Computed values

With DFT-LDA, we obtain for a neutral Ti vacancy (14-fold site) in Ti (P6/mmm) (36-atom cell) an average DOS within approximately ±0.4 eV of the Fermi level of 1.238 states/eV per atom.

With GGA-PBE, we obtain for the (112̄0) facet of Y₂ScInN₄ (R3̄m, No. 166) (5.0 Å thick) (remark: doubtful: it includes the strain energy of another functional's geometry) a specific surface energy of 2.2 J/m2.

With GGA-PBE, we obtain for the (001) facet of Au (I4/mmm, No. 139) (10.1 Å thick) a computed Eg of 0.0 eV. Experimentally, bulk Au (Fm-3m) has a band gap of 0 eV (a metal, no gap).

Calculations on Hf_{Zr} in ZrCl₃ (P6₃/mcm, No. 193) (16.7% Hf doping) with PBE+D3(BJ) yield an average DOS within approximately ±0.4 eV of the Fermi level of 0.280 states/eV per atom.